Simulation summary

Q: What does DFT-PBEsol give for Ag5Se2S(100) in No. 44 (4.4 Å film) (remark: doubtful)?
A: The density of states N(E) averaged over approximately E_F ± 0.2 eV is 0.322 states/eV per atom.

Q: What does hybrid DFT (HSE06) give for the (100) surface of MgZnTe2 in Pnma (11.2 Å film)?
A: The EA is 3.91 eV.

Task: estimate the optB88-vdW result for neutral Sb(Ag) in V3Ag2SbS6 in No. 189 (36-atom cell).
Answer: density of states N(E) averaged over approximately E_F ± 0.4 eV 0.422 states/eV per atom

Q: What does DFT (LDA) give for Ba5Bi2O2(001) in No. 12 (15.5 Å film)?
A: The calculated E_g is 0.91 eV.

Q: What does DFT-PBEsol give for Cu4Zn2SiGeS8 in Amm2?
A: The hole effective mass m_h* harmonically averaged over directions is 0.371 m_0 and the formation energy referenced to the I-42m phases of Cu2ZnGeS4 and Cu2ZnSiS4 is 1.390 meV/atom.

Q: What does DFT-PBEsol give for Mo2Mn3Fe in R-3m?
A: The net spin moment is 0.04 μB/atom.

Task: estimate the DD-RSH-CAM result for S(O) in RbGdO2 in No. 166 (1 in 14).
Answer: calculated max. energy gap near E_F 5.594 eV, calculated energy of the lowest unoccupied state relative to the highest occupied state 5.594 eV, total magnetization of the cell 49 μB and max. atomic spin moment m_s 6.994 μB

Task: estimate the DFT (r2SCAN) result for the (101) surface of TaNb2Si2 in P4/mbm (12.3 Å film).
Answer: density of states N(E) averaged over approximately E_F ± 0.2 eV 0.553 states/eV per atom

Q: What does DFT (r2SCAN) give for Cd(Zn) in MgAgZn in No. 187 (1 in 12)?
A: The density of states N(E) averaged over approximately E_F ± 0.4 eV is 0.254 states/eV per atom.

Q: What does DFT-PBEsol give for Ga4BP4Sb in No. 160?
A: The E_form is -0.09 eV/atom.

Q: What does DFT (r2SCAN) give for neutral O(i) in CrTiWN3 in No. 156 (24-atom cell, from the pure elements) (remark: doubtful: the cells may be in different spin or electronic states, so their differences needn't come from the stated change)?
A: The E_form is 1.34 eV.

Task: estimate the hybrid DFT (HSE06) result for neutral Ti(Ir) in TiIrSi in No. 157 (27-atom cell) (remark: doubtful: the average over energy may be far from the value at the Fermi level itself, and can even change the other way).
Answer: density of states N(E) averaged over approximately E_F ± 0.4 eV 0.332 states/eV per atom

Task: estimate the DFT (r2SCAN) result for TeO3 in No. 167.
Answer: unit-cell parameter a 4.945 Å and unit cell dimension c 13.08 Å
Measurements on it find a = 4.901, c = 13.03 Å (powder X-ray diffraction).

Q: What does hybrid DFT (HSE06) give for neutral As(i) in ordered In0.75Ga0.25As in No. 115 (32-atom cell)?
A: The calculated energy of the lowest unoccupied state relative to the highest occupied state is 0.000 eV and the max. atomic spin moment m_s is 0.196 μB.

Q: What does DD-RSH-CAM give for CsH4MnO2F4 in No. 15?
A: The calculated energy of the lowest unoccupied state relative to the highest occupied state is 9.003 eV and the max. atomic spin moment m_s is 3.855 μB.

Q: What does r²SCAN+rVV10 give for a neutral Zr vacancy in ZrNi4P2 in P42/mnm (28-atom cell)?
A: The density of states N(E) averaged over approximately E_F ± 0.4 eV is 0.657 states/eV per atom.